First-principles data

At the r²SCAN level, ZrN (zirconium nitride) (space group P6<sub>3</sub>/mmc, no. 194) (uniaxial strain ∥ [0001]: +1%) (remark: without LO-TO splitting) shows a top optical phonon of 454 cm⁻¹.
As measured, Si0.75Ge0.25 (diamond-type random alloy, Fd-3m) has a highest zone-centre phonon of 502 cm⁻¹ (film, 300 K, Raman scattering). At the GGA-PBEsol level, GeSi3 (space group P-4m2) (remark: without LO-TO splitting) shows a top optical phonon of 487 cm⁻¹.
At the GGA-PBE level, Y<sub>3</sub>InN<sub>4</sub> (yttrium indium nitride) (space group C2/m, no. 12) (remark: without LO-TO splitting) shows a top optical phonon of 545 cm⁻¹.
According to MACE-MPA-0 (machine-learned potential), W<sub>3</sub>Ni intermetallic (space group Pm-3m, no. 221) (remark: without LO-TO splitting) has a top optical phonon of 155 cm⁻¹.
According to MACE-MPA-0 (machine-learned potential), Cd<sub>4</sub>S<sub>2</sub>SeTe (space group C2/m, no. 12) (remark: without LO-TO splitting) has a top optical phonon of 208 cm⁻¹.
According to PET-MAD-S 1.6 (machine-learned potential), a two-dimensional structure of As<sub>2</sub>Se<sub>3</sub> (-0.8% uniaxial strain along the shortest lattice vector) (remark: doubtful: it relaxed to a cell whose proportions differ from the given one's by over 8%; without LO-TO splitting) has a top optical phonon of 285 cm⁻¹.
At the r²SCAN level, a two-dimensional structure of SnS (tin sulfide) (using the SnSe cell parameters) (remark: doubtful: it relaxed to a cell whose proportions differ from the given one's by over 8%; without LO-TO splitting) shows a top optical phonon of 322 cm⁻¹.
According to GGA-PBEsol, GeN<sub>2</sub>Zr (space group P-6m2, no. 187) (remark: without LO-TO splitting) has a top optical phonon of 552 cm⁻¹.
According to MACE-MPA-0 (machine-learned potential), Fe<sub>3</sub>SnGe (iron tin germanide) (space group R3m, no. 160) (remark: without LO-TO splitting) has a top optical phonon of 225 cm⁻¹.
According to GGA-PBE, ScY<sub>2</sub>AlN<sub>4</sub> (scandium yttrium aluminum nitride) (space group P-42m, no. 111) (remark: without LO-TO splitting) has a top optical phonon of 594 cm⁻¹.
At the GGA-PBE level, NaLiClBr (space group R3m) (-2.25% uniaxial strain along [0001], other dimensions held) (remark: without LO-TO splitting) shows a top optical phonon of 292 cm⁻¹.
According to GGA-PBEsol, B2 ScAg (space group Pm-3m) (remark: without LO-TO splitting) has a top optical phonon of 168 cm⁻¹.
At the GGA-PBEsol level, Sn4SSe3 (space group P4/mmm) (on the lattice of Pb4SSe3) (remark: without LO-TO splitting) shows a top optical phonon of 151 cm⁻¹.
Experiment gives unstrained O2Ti (rutile, P42/mnm) a highest zone-centre phonon of 826.6 cm⁻¹ (B2g mode, Raman scattering). According to SevenNet-0 (machine-learned potential), brookite (O<sub>2</sub>Ti) ((100) in-plane biaxial strain of +3%, no out-of-plane cell relaxation) (remark: without LO-TO splitting) has a top optical phonon of 768 cm⁻¹.
At the MACE-MPA-0 (machine-learned potential) level, Cu<sub>2</sub>CrO<sub>4</sub> (copper chromium oxide) (space group C2/c, no. 15) (remark: without LO-TO splitting) shows a top optical phonon of 521 cm⁻¹.
According to GGA-PBEsol, RbAlBr<sub>4</sub> (rubidium aluminum bromide) (space group P2<sub>1</sub>/c, no. 14) (remark: without LO-TO splitting) has a top optical phonon of 365 cm⁻¹.
According to SevenNet-l3i5 (machine-learned potential), Y<sub>2</sub>AuO<sub>4</sub> (yttrium gold oxide) (space group I4/mmm, no. 139) (remark: without LO-TO splitting) has a top optical phonon of 568 cm⁻¹.
According to SevenNet-0 (machine-learned potential), Y2VCrO6 (space group P4/mmm) (remark: without LO-TO splitting) has a top optical phonon of 750 cm⁻¹.
At the SevenNet-l3i5+D3(BJ) (machine-learned potential) level, SbScSe<sub>2</sub>Te (space group R3m, no. 160) (remark: without LO-TO splitting) shows a top optical phonon of 238 cm⁻¹.
In experiments on unstrained O4SiZr (zircon, tetragonal, I41/amd), the highest zone-centre phonon is 1008 cm⁻¹ (Raman spectroscopy). According to r²SCAN, zircon (O<sub>4</sub>SiZr) (uniaxial strain ∥ [110]: -4.5%) (remark: without LO-TO splitting) has a top optical phonon of 1022 cm⁻¹.
At the SevenNet-0 (machine-learned potential) level, RuScAl2O6 (space group R3) (remark: without LO-TO splitting) shows a top optical phonon of 611 cm⁻¹.
Experimentally, unstrained BrCu (F-43m) has a highest zone-centre phonon of 138 cm⁻¹ (single crystal, 80 K, Raman). At the PBE+D3(BJ) level, zinc-blende BrCu (+2% axial strain along [111] at fixed cross-section) (remark: without LO-TO splitting) shows a top optical phonon of 146 cm⁻¹.
According to PET-MAD-S 1.6+D3(BJ) (machine-learned potential), ordered Hg<sub>0.5</sub>Zn<sub>0.5</sub>S (space group R3m, no. 160) (P = 4 GPa) (remark: without LO-TO splitting) has a top optical phonon of 356 cm⁻¹.
At the GGA-PBEsol level, MgAg<sub>2</sub> intermetallic (space group Fd-3m, no. 227) (using the MgCu<sub>2</sub> cell parameters) (remark: without LO-TO splitting) shows a top optical phonon of 470 cm⁻¹.